Benchmark for C4H16Cl6N2Ti (Pnnm)

### Volume
| source | value | notes |
|---|---|---|
| r²SCAN+rVV10 | 12.08 Å³/atom | calculated |
| measured | 12.51 Å³/atom | diffraction |